Computed values

Measurements on CaF2 (Fm-3m) find a volume of 13.59 Å³/atom (298 K, diffraction). cubic calcium fluoride was studied in DFT (r2SCAN), where its volume equals 13.4 Å³/atom.
Within DFT (r2SCAN), monoclinic Hf₁₀CuC₈S₄ (P2/m) is found to have a volume of 14.2 Å³/atom.
Within hybrid DFT (HSE06), Rb2PdS (Cmcm) is found to have a volume of 28.3 Å³/atom.
Measurements on Bi3O4Cl (C2/c) find a volume of 18.66 Å³/atom (293 K, diffraction). Within r2SCAN+rVV10, monoclinic Bi₃O₄Cl (P2/c) is found to have a volume of 18.5 Å³/atom.
As measured, BiTe (P-3m1) has a volume of 33.94 Å³/atom (diffraction). Within DFT (r2SCAN), BiTe (R-3m) is found to have a volume of 35.9 Å³/atom.
LaNi (Cmcm) was studied in DFT (r2SCAN), where its volume equals 22.7 Å³/atom.
trigonal Si₂C₂H (P3m1) was studied in r2SCAN+rVV10, where its volume equals 10.2 Å³/atom.
Within r2SCAN+rVV10, InAlSe2 (I4/mcm) is found to have a volume of 25.3 Å³/atom.
CaLaPd6 (P4/mmm) was studied in BEEF-vdW, where its volume equals 18.9 Å³/atom.
Within r2SCAN+rVV10, tetragonal W₇Mo₄Tc₂Pb (P4/nmm) is found to have a volume of 16.4 Å³/atom.
Within DFT (r2SCAN), rhombohedral Fe₄Co₃Si (R-3m) is found to have a volume of 11.2 Å³/atom.
rhombohedral InGeI₃ (R-3) was studied in r2SCAN+rVV10, where its volume equals 39.2 Å³/atom.
triclinic Mg₄Fe₇In(SO₄)₈F₈ (P-1) was studied in r2SCAN+U, where its volume equals 12.4 Å³/atom.
Within DFT (r2SCAN), orthorhombic Ti₂Si₃Se (Cmcm) is found to have a volume of 16.2 Å³/atom.
Within r2SCAN+rVV10, AgBSe2 (I-42d) is found to have a volume of 18.8 Å³/atom.
orthorhombic Na₂ThMoO₆ (Pna2₁) was studied in DFT (r2SCAN), where its volume equals 15.2 Å³/atom.
Within DFT (r2SCAN), tetragonal IrGe₂ (I4₁/acd) is found to have a volume of 16.4 Å³/atom.
Within DFT (r2SCAN), cubic ZrCu₄Al (F-43m) is found to have a volume of 13.8 Å³/atom.
Within DFT (r2SCAN), hexagonal Li₇Nb₉O₁₈ (P6₃/mmc) is found to have a volume of 10.2 Å³/atom.
Within revTPSS, VZn2Al (P4/mmm) is found to have a volume of 13.6 Å³/atom.
monoclinic Ca₁₅Mg₆Sb₄As₂S₁₂ (C2/m) was studied in r2SCAN+rVV10, where its volume equals 24.3 Å³/atom.
Within DFT (r2SCAN), tetragonal W₂AlB₂ (I-4m2) is found to have a volume of 11.1 Å³/atom.
Within r2SCAN+rVV10, orthorhombic B₂AsP (Pmc2₁) is found to have a volume of 12.6 Å³/atom.
Ba5NiCu4 (Cmcm) was studied in DFT (r2SCAN), where its volume equals 34.7 Å³/atom.
Within r2SCAN+rVV10, tetragonal NdNiB (P4/nmm) is found to have a volume of 17.1 Å³/atom.
Within DFT (PBEsol), tetragonal YZr₄C₄N (I4/mmm) is found to have a volume of 13.0 Å³/atom.
Within DFT (r2SCAN), trigonal ErCuZn₂O₄ (P-3m1) is found to have a volume of 13.2 Å³/atom.
tetragonal Sr₃Cu₂Al₂O₅Se₂ (I4/mmm) was studied in DFT (r2SCAN), where its volume equals 14.4 Å³/atom.
Within DFT (r2SCAN), CaNiSi (Pnma) is found to have a volume of 16.9 Å³/atom.
monoclinic IrSiSe (P2₁/c) was studied in DFT (r2SCAN), where its volume equals 17.3 Å³/atom.
Within r2SCAN+U, triclinic Rb₇Mo₃O₁₃ (P-1) is found to have a volume of 21.2 Å³/atom.
rhombohedral PtHf₈As₄Te₈ (R-3m) was studied in DFT (r2SCAN), where its volume equals 24.6 Å³/atom.